Calculations on CS$_{14}$ (R$\bar{3}$m, #166) (+3% biaxial strain in the (0001) plane, other dimensions held) with rVV10 yield a calculated E$_{g}$ of 2.02 eV.
Calculations on CsHTe (P2$_{1}$/m, #11) with DFT (LDA) yield a calculated E$_{g}$ of 2.28 eV.
With DFT-PBEsol, we obtain for Ti$_{8}$InC$_{4}$ (titanium indium carbide) (I4/m, #87) a calculated E$_{g}$ of 0.00 eV.
With DFT-HSE06, we obtain for ordered GaAs$_{0.2}$Sb$_{0.8}$ (I$\bar{4}$, #82) (-0.75% biaxial strain in the (110) plane) a calculated E$_{g}$ of 0.85 eV. As measured, unstrained GaAs0.2Sb0.8 (alloy, F-43m) has a band gap of 0.68 eV (polycrystal, 300 K, optical).
With WC, we obtain for Sr2CuO2I (R-3m) (-1.6% biaxial strain in the (0001) plane) a calculated E$_{g}$ of 2.47 eV.
Calculations on Ti$_{2}$Ag$_{3}$ intermetallic (Cmcm, #63) with SCAN+rVV10 yield a calculated E$_{g}$ of 0.00 eV.
With DFT-PBEsol, we obtain for Sr$_{2}$OTe (P4/nmm, #129) (at 4 GPa) a calculated E$_{g}$ of 1.66 eV.
With DFT-HSE06, we obtain for CuMoSe4 (P-1) (P-1 order with 67% unlike pairs) a calculated E$_{g}$ of 0.00 eV.
Calculations on FeAlSn intermetallic (I4mm, #107) with DFT (LDA) yield a calculated E$_{g}$ of 0.00 eV.
Calculations on tetragonal rutile stannic oxide (+1.6% uniaxial strain along [110], other dimensions held) with TASK yield a calculated E$_{g}$ of 2.60 eV. As measured, unstrained SnO2 (P42/mnm) has a band gap of 3.6 eV (300 K, optical).
With optB88-vdW+SOC, we obtain for Au$_{2}$CoSn intermetallic (Fm$\bar{3}$m, #225) (remark: not the ground state) a calculated E$_{g}$ of 0.00 eV.
Calculations on Sc$_{3}$TiO$_{2}$ (scandium titanium oxide) (P6$_{3}$/mmc, #194) (at 6 GPa) with DFT-PBEsol yield a calculated E$_{g}$ of 0.00 eV.
With HISS, we obtain for CuInSeS (C2) (P1 order with 50% unlike pairs) a calculated E$_{g}$ of 0.35 eV. Experimentally, CuInSeS (alloy, I-42d) has a band gap of 1.2 eV.
Calculations on AuBr$_{3}$ (gold tribromide) (P2$_{1}$/c, #14) with RS-DDH yield a calculated E$_{g}$ of 1.32 eV.
With MS1, we obtain for Cu$_{2}$CdSiTe$_{4}$ (Ama2, #40) (+2.25% shear strain between [100] and [010]) a calculated E$_{g}$ of 0.54 eV.
Calculations on Pt$_{2}$Ni$_{2}$AgRu$_{3}$ intermetallic (I4mm, #107) (on the lattice of Pt2Ni2CuRu3) with DFT-PBEsol yield a calculated E$_{g}$ of 0.00 eV.